compound; space group; system; theory; average volume per atom [Å³/atom]; experiment
Al₅Re; Amm2; -; r²SCAN+rVV10; 14.7; -
ordered Mg₀.₇₅Hg₀.₂₅Te; R3m; -; r2SCAN; 34.2; -
AlP₂Tl; I4̄2d; -; HSE06; 23.5; -
WTiZrSnS8; P-1; -; SevenNet-l3i5 (machine-learned potential); 22.2; -
Al₃BaPt; I4mm; -; r2SCAN; 22.2; -
ordered PbS₀.₂₅Se₀.₅Te₀.₂₅; R3m; +1.5% biaxial strain in the (11-20) plane; r²SCANh; 30.5; -
Ag₂GaS₄Y; I4̄; -; r²SCAN+D3(BJ)-ATM; 23.8; -
ordered Hg₀.₅Zn₀.₅S₀.₅Se₀.₅; P3m1; +1% biaxial strain in the (0001) plane; optPBE-vdW; 25.8; -
ordered Sn₀.₅Ge₀.₅Se₀.₅S₀.₂₅Te₀.₂₅; Pm; -; rVV10; 27.9; -
KAuF6; R-3; -; SevenNet-0+D3(BJ) (machine-learned potential); 15.6; KAuF6 (R-3m): volume = 14.83 Å³/atom (diffraction)
CuInSeSiTe₃; P1; -; PET-OMAD-S (machine-learned potential); 27.9; -
Au₂EuP₂Sr; Imm2; -; SOGGA; 21.4; -
ordered Cs₀.₅Rb₀.₅S; Pmc2₁; -; PBEsol; 31.4; -
Ir₃Mo; Pm3̄m; -; PET-OMAD-S (machine-learned potential); 14.2; Ir3Mo (P63/mmc): volume = 14.29 Å³/atom (diffraction)
ordered CdS₀.₂₅Se₀.₂₅Te₀.₅; Pmm2; -; vdW-DF-C09; 24.3; -
K2YBiSeS3; Pm; -; PET-OMat-S (machine-learned potential); 27.9; -